At the PBEsol level, Sn3N4 [P63/m] (at 20 GPa, started as P63/m) shows a unit cell dimension a of 8.374 angstrom, a lattice constant c of 3.339 angstrom, a theoretical density of 6.751 g/cm³, an average nearest-neighbour interatomic distance of 1.957 angstrom and a minimum Sn–neighbor distance d_min of 1.952 angstrom. Measurements on Sn3N4 (γ, spinel, Fd-3m) at ambient pressure find a density of 7.42 g/cm³.
According to PBE, monoclinic NbTaTe₅ [Pm] (at 2 GPa) has a unit cell dimension a of 5.461 angstrom, a unit-cell parameter b of 5.500 angstrom, a lattice constant c of 8.477 angstrom, a theoretical density of 6.243 g/cm³, an average nearest-neighbour interatomic distance of 2.687 angstrom and a minimum first-shell coordination distance d_min of Ta of 2.622 angstrom.
According to PBE, Au5Sn [R32] has a unit cell dimension a of 5.161 angstrom, a lattice constant c of 14.74 angstrom, a theoretical density of 16.16 g/cm³ and an average nearest-neighbour interatomic distance of 2.943 angstrom. As measured, it has a = 5.092, c = 14.333 Å (diffraction) and a density of 17.08 g/cm³ (ζ', hcp).
According to PBE, rutile zinc difluoride [P4₂/mnm] (-1.5% uniaxial strain along [001]) has a unit cell dimension a of 4.824 angstrom, a lattice constant c of 3.132 angstrom, a theoretical density of 4.710 g/cm³, an average nearest-neighbour interatomic distance of 2.059 angstrom, a minimum first-shell coordination distance d_min of F of 2.059 angstrom and a maximum distance from F to its first-shell neighbors of 2.074 angstrom. In the lab, unstrained ZnF2 (C4 (rutile) type, P42/mnm) shows a = 4.73, c = 3.15 Å. In the lab, unstrained ZnF2 (tetragonal, P42/mnm) shows a density of 4.9 g/cm³.
At the PBEsol level, a nanosheet of ordered Sn₀.₅Ge₀.₅Se shows a unit cell dimension a of 4.072 angstrom, a unit-cell parameter b of 4.233 angstrom, an average nearest-neighbour interatomic distance of 2.600 angstrom, a vertical distance between the top and bottom atoms of 2.672 angstrom, a minimum first-shell coordination distance d_min of Se of 2.518 angstrom and a maximum distance from Se to its first-shell neighbors of 3.042 angstrom.
At the PBEsol level, Zr4WC5 [R-3m] (+1.5% uniaxial strain along [0001]) shows a unit cell dimension a of 3.238 angstrom, a lattice constant c of 40.44 angstrom, a theoretical density of 8.262 g/cm³, an average nearest-neighbour interatomic distance of 2.287 angstrom, a minimum first-shell coordination distance d_min of W of 2.217 angstrom and a maximum distance from W to its first-shell neighbors of 2.217 angstrom.
At the PBE level, B2NAs [P-4m2] (-1% uniaxial strain along [001]) shows a unit cell dimension a of 3.005 angstrom, a lattice constant c of 4.263 angstrom, a theoretical density of 4.771 g/cm³, an average nearest-neighbour interatomic distance of 1.785 angstrom, a minimum first-shell coordination distance d_min of N of 1.719 angstrom and a maximum distance from N to its first-shell neighbors of 1.719 angstrom.
According to PBEsol, shandite-type Pb₂Pd₃S₂ (+1% uniaxial strain along [11-20]) has a unit cell dimension a of 5.932 angstrom, a lattice constant c of 13.79 angstrom, a theoretical density of 9.384 g/cm³, an average nearest-neighbour interatomic distance of 2.499 angstrom, a minimum first-shell coordination distance d_min of Pd of 2.331 angstrom and a maximum distance from Pd to its first-shell neighbors of 2.333 angstrom. When unstrained Pb2Pd3S2 (laflammeite, monoclinic) is measured, the density is 9.41 g/cm³ (natural mineral, calculated from X-ray cell).
According to PBEsol, Pb2AuSbS4 [Pmmm] (at 1.5 GPa) has a unit cell dimension a of 4.018 angstrom, a unit-cell parameter b of 5.586 angstrom, a lattice constant c of 7.990 angstrom, a theoretical density of 7.976 g/cm³, an average nearest-neighbour interatomic distance of 2.791 angstrom and an average distance from the Pb site to its 6 nearest neighbors of 2.821 angstrom.
At the PBEsol level, CrSi2 [P6422] shows a unit cell dimension a of 4.366 angstrom, a lattice constant c of 6.315 angstrom, a theoretical density of 5.168 g/cm³, an average nearest-neighbour interatomic distance of 2.453 angstrom, a minimum first-shell coordination distance d_min of Si of 2.453 angstrom and a maximum distance from Si to its first-shell neighbors of 2.523 angstrom. When it is measured, a = 4.422 Å and the density is 4.95 g/cm³ (300 K, bulk sample).
According to PBEsol, monoclinic Sn₂NiPdAg₄ [Pm] (+3% biaxial strain in the (001) plane) has a unit cell dimension a of 5.003 angstrom, a unit-cell parameter b of 4.752 angstrom, a lattice constant c of 5.733 angstrom, a theoretical density of 10.16 g/cm³, an average nearest-neighbour interatomic distance of 2.810 angstrom and a minimum first-shell coordination distance d_min of Sn of 2.780 angstrom.
At the PBEsol level, orthorhombic Cr₃VB₃C [Amm2] shows a unit cell dimension a of 5.765 angstrom, a unit-cell parameter b of 2.934 angstrom, a lattice constant c of 7.732 angstrom, a theoretical density of 6.383 g/cm³, an average nearest-neighbour interatomic distance of 1.935 angstrom and a minimum first-shell coordination distance d_min of V of 2.163 angstrom.